When In2CdGeN4 in Pmn2_1 is calculated with HSE06, the computed energy gap is 1.44 eV. We ran HSE06 on Al4Ge3Sb4SiO24 in Pmm2 and found that its computed energy gap is 4.14 eV. We ran r2SCAN+rVV10 on Ca4LiNaRb2I12 in C2/m and found that its computed energy gap is 4.28 eV. We ran HSE06 on ReBaO3 in Pm-3m and found that its computed energy gap is 2.55 eV. Experimentally, GaTe (P63/mmc) has a smallest direct gap of 1.45 eV (film, optical transmission). When hexagonal GaTe is calculated with HSE06, the computed energy gap is 1.16 eV. We ran HSE06 on Sn7Ge24MoSbTe31 in R3m and found that its computed energy gap is 0.12 eV. We ran an optimally tuned hybrid with spin-orbit coupling on AlLiCs2As2 in Ibam and found that its computed energy gap is 2.48 eV. We ran r2SCAN on CaSnSiO5 in C2/c and found that its computed energy gap is 4.26 eV.